Computed values

compound & symmetry & system & functional & remark & result & experimental value \\
\hline
Ca2MnGe2O8 & P4bm & - & r²SCAN & - & net spin moment 0.00 μ_B/atom & - \\
LaYAl2O6 & I-42m & at 1.5 GPa & PBE+U & - & average volume per atom 10.7 Å³ per atom & - \\
S$_{5}$SeW$_{3}$ & Cm & +1% (001) biaxial strain & GGA-PBE & - & calculated E$_{g}$^dir 0.999 eV & - \\
cadmium zinc sulfide CdZnS$_{2}$ & P3m1 & - & LDA & - & average volume per atom 21.0 Å³ per atom & - \\
scandium yttrium oxide ScYO$_{3}$ & R3c & - & GGA-PBEsol & - & ρ 4.767 g/cm3; mean nearest-neighbor separation 2.092 Å; a 5.541 Å; c-axis lattice parameter 14.30 Å; average Y-site bond length (6 nearest neighbors) 2.283 Å & ScYO3 (perovskite, Pnma): density = 4.931 g/cm³ (from unit-cell volume) \\
WRe & Cmmm & - & GGA-PBEsol & - & average volume per atom 15.2 Å³ per atom & - \\
calcium zirconium tin oxide Ca$_{2}$ZrSnO$_{6}$ & P4/mmm & pressure: 5 GPa & PET-MAD-S 1.6+D3(BJ) (machine-learned potential) & - & average volume per atom 13.0 Å³ per atom & - \\
Hg3ZnSe2TeS & Pm & +2% biaxial strain in the (001) plane, other dimensions held & AM05 & - & total energy per atom referenced to zero strain 7.614 meV/atom; mean in-plane normal stress in the tension-positive convention 2.042 GPa & - \\
scandium yttrium aluminum nitride ScYAlN$_{3}$ & I4mm & - & PET-MAD-S 1.6+D3(BJ) (machine-learned potential) & without LO-TO splitting & highest phonon wavenumber at q = 0 (without LO–TO splitting) 778 cm⁻¹ & - \\
AlAsGaN & P3m1 & - & GGA-PBEsol & doubtful: differences from other cells or methods may come from unequal k-meshes, smearings or other settings; without LO-TO splitting & highest phonon wavenumber at q = 0 (without LO–TO splitting) 530 cm⁻¹ & - \\
fluorite-type NiSi$_{2}$ & - & (111)-plane biaxial strain: +3%, cell clamped out of plane & GGA-PBE & - & mean nearest-neighbor separation 2.381 Å; minimum first-shell distance around Ni 2.381 Å; distance from nickel to the furthest atom in its first coordination sphere 2.413 Å & - \\
C$_{2}$N$_{5}$Ti$_{6}$V & R3m & - & PET-OMat-S (machine-learned potential) & - & formation energy -1.42 eV/atom & - \\
PtNi5 & Cmmm & -2% uniaxial strain along [001] & MEAM (force field) & - & average volume per atom 11.6 Å³ per atom & - \\
α-quartz SiO2 & P3121 & -2% biaxial strain in the (0001) plane & rev-vdW-DF2 & - & calculated band gap 6.29 eV & unstrained SiO2 (quartz, P3121): band gap = 9.0 eV (approximate) \\
GaBNP & P3m1 & at 5 GPa & GGA-PBE & - & shear modulus (VRH average) 120.6 GPa; isotropic Young's modulus in the Voigt–Reuss–Hill (VRH) scheme 294.5 GPa; c$_{11}$ 363.0 GPa; c$_{12}$ 87.24 GPa; c$_{13}$ 56.82 GPa & - \\
NbZn2 & Fd-3m & - & r²SCAN & - & average volume per atom 14.7 Å³ per atom & NbZn2 (P63/mmc): volume = 15.02 Å³/atom (diffraction) \\
Sc-Ru-Zn compound ScRuZn$_{2}$ & Fm$\bar{3}$m & - & SevenNet-0 (machine-learned potential) & - & c$_{11}$ 90.86 GPa; c$_{12}$ 102.2 GPa; c$_{44}$ 17.84 GPa & - \\
Co-Pt-Pd-Zn compound CoPtPdZn & Pmm2 & (100)-plane biaxial strain: +2%, cell clamped out of plane & GGA-PBE & - & DOS at E$_{F}$ 0.871 states/eV per atom; avg. Fermi velocity v$_{F}$ 2.839 10⁵ m/s; spin polarization near the Fermi level -69.89 %; maximum site-projected spin moment 2.027 Bohr magnetons; total energy per atom referenced to zero strain 12.90 meV/atom; mean in-plane normal stress in the tension-positive convention 6.966 GPa & - \\
Ga$_{2}$SSe & - & 2D form, -2% in-plane biaxial strain & PET-OMat-S (machine-learned potential) & without LO-TO splitting & highest phonon wavenumber at q = 0 (without LO–TO splitting) 334 cm⁻¹ & - \\
barium hafnium tin oxide Ba$_{3}$HfSn$_{2}$O$_{9}$ & Cmmm & - & GGA-PBE & doubtful & reciprocal of the direction-averaged inverse hole effective mass 1.140 m₀ & - \\
strontium titanium bismuth selenide Sr$_{2}$TiBiSe$_{6}$ & P4/mmm & - & LAK & - & calculated band gap 0.00 eV & - \\
Zr2CN & R-3m & +1% biaxial strain in the (0001) plane & GGA-PBE & - & average volume per atom 12.8 Å³ per atom & - \\
tungsten chromium oxide WCrO$_{6}$ & P4/mmm & pressure: 12 GPa & GGA-PBEsol & - & average volume per atom 12.2 Å³ per atom & - \\
tungsten titanium ruthenium oxide WTiRu$_{2}$O$_{8}$ & P2/m & - & r²SCAN & - & near-Fermi-level density of states (DOS, window half-width ≈ 0.4 eV) 0.518 states/eV per atom & - \\